- ordered InAs0.5P0.5 (space group P4/mmm): rVV10 (remark: doubtful) ⟨v_F⟩ 6.337 10⁵ m/s
- Au2SnBi (space group P-6m2): r2SCAN ⟨v_F⟩ 8.517 10⁵ m/s, ΔE relative to Cm 17.57 meV atom⁻¹
- RhCo3 (space group P-6m2): LDA ⟨v_F⟩ 2.601 10⁵ m/s, degree of spin polarisation around E_F -4.57 %, largest local magnetic moment (spin contribution) 1.661 Bohr magnetons
- ZrZnPbAl (space group Pmmm), biaxially strained by -2.4% in the (001) plane, cell otherwise fixed: optB86b-vdW (remark: doubtful) ⟨v_F⟩ 5.792 10⁵ m/s
- Hf2Sn (space group I4/mmm), (001)-plane biaxial strain: -1.5%: WC ⟨v_F⟩ 3.338 10⁵ m/s
- SrPd2In (space group R-3m): PBEsol (remark: doubtful) ⟨v_F⟩ 6.770 10⁵ m/s
- FeSi (space group Pm-3m), -1% uniaxial strain along [001]: N12 (remark: doubtful) ⟨v_F⟩ 1.802 10⁵ m/s
- CrS (space group P63/mmc): PBEsol (remark: not the ground state; doubtful) ⟨v_F⟩ 3.139 10⁵ m/s
- B1 NpS: LDA (VWN) ⟨v_F⟩ 1.054 10⁵ m/s, degree of spin polarisation around E_F 79.14 %, largest local magnetic moment (spin contribution) 3.344 Bohr magnetons; vs experimental value: ordered moment = 0.9 μB (for Np, 4.2 K)
- L12 VRh3, (001)-plane biaxial strain: +1.6%: LDA ⟨v_F⟩ 4.637 10⁵ m/s
- B2 TiAu (space group Pm-3m): r2SCAN ⟨v_F⟩ 3.639 10⁵ m/s, degree of spin polarisation around E_F 21.75 %, largest local magnetic moment (spin contribution) 0.830 Bohr magnetons; vs experimental value: TiAu (orthorhombic Pmma): ordered moment = 0.15 μB (for Ti, neutron diffraction)
- YLuSi2 (space group Amm2): HSE06 ⟨v_F⟩ 5.766 10⁵ m/s, G_Hill 73.13 GPa, Young's modulus E in the Hill approximation 175.5 GPa, Poisson's ratio ν_H in the Hill approximation 0.200, isotropic aggregate V_P 5.527 km s⁻¹, polycrystalline shear wave velocity 3.385 km s⁻¹
- TaN (space group P63mc): TPSS (remark: doubtful) ⟨v_F⟩ 2.511 10⁵ m/s
- Cu3Au-type Mn3Ge, (111)-plane biaxial strain: +0.8%: r2SCAN ⟨v_F⟩ 2.998 10⁵ m/s, degree of spin polarisation around E_F -35.79 %, largest local magnetic moment (spin contribution) 3.215 Bohr magnetons, total energy per atom referenced to zero strain 1.442 meV atom⁻¹, average in-plane stress (tensile positive) 2.254 GPa; vs experimental value: unstrained Mn3Ge (Pm-3m): ordered moment = 0.87 μB (powder, for Mn, saturation magnetisation per Mn)
- NiAs-type NiS: r2SCAN (remark: doubtful) ⟨v_F⟩ 3.511 10⁵ m/s
- CoAg2Cu (space group P4/mmm): LDA (remark: doubtful) ⟨v_F⟩ 2.837 10⁵ m/s, degree of spin polarisation around E_F -71.65 %
- AuSnBi (space group I4mm): r²SCAN+rVV10 (remark: doubtful) ⟨v_F⟩ 8.977 10⁵ m/s
- ordered Mg0.5Zn0.5Ag (space group P4/mmm): HISS (remark: doubtful) ⟨v_F⟩ 12.99 10⁵ m/s
- MgLi3 (space group Pm-3m): MVS (remark: doubtful) ⟨v_F⟩ 8.526 10⁵ m/s
- LuCo (space group Cmcm): SCAN ⟨v_F⟩ 1.902 10⁵ m/s
- NbPt (space group R-3m): r²SCAN-L (remark: doubtful) ⟨v_F⟩ 5.633 10⁵ m/s
- CdSbAs (space group P3m1): PBEsol (remark: doubtful) ⟨v_F⟩ 8.639 10⁵ m/s
- Cu3Li (space group Pm-3m): r2SCAN (remark: doubtful) ⟨v_F⟩ 8.064 10⁵ m/s
- Ti3Sn (space group Pm-3m), -1.6% biaxial strain in the (001) plane: vdW-DF2 ⟨v_F⟩ 1.695 10⁵ m/s, total energy per atom referenced to zero strain 2.319 meV atom⁻¹, average in-plane stress (tensile positive) -0.985 GPa
- BaSn2 (space group P6/mmm): rev-vdW-DF2 (remark: doubtful) ⟨v_F⟩ 5.850 10⁵ m/s
- HfSe (space group P63/mmc): HSE03 (remark: doubtful) ⟨v_F⟩ 6.032 10⁵ m/s
- ordered W0.5Mo0.5 (space group Fd-3m): r2SCAN (remark: doubtful) ⟨v_F⟩ 4.961 10⁵ m/s
- TiPdSi2 (space group P4/mmm), +2% biaxial strain in the (001) plane: r2SCAN (remark: doubtful) ⟨v_F⟩ 4.515 10⁵ m/s
- NbAu2 (space group P6/mmm), (11-20)-plane biaxial strain: -1.5%: HSE06 (remark: doubtful) ⟨v_F⟩ 8.734 10⁵ m/s
- Nb3Al (space group P4/mmm), +1.5% shear strain between [110] and [001]: r²SCAN-L (remark: doubtful) ⟨v_F⟩ 3.302 10⁵ m/s
- In2Se (space group P-3m1): N12-SX (remark: doubtful) ⟨v_F⟩ 9.355 10⁵ m/s
- PtCu3 (space group Pmm2): r2SCAN (remark: doubtful) ⟨v_F⟩ 6.912 10⁵ m/s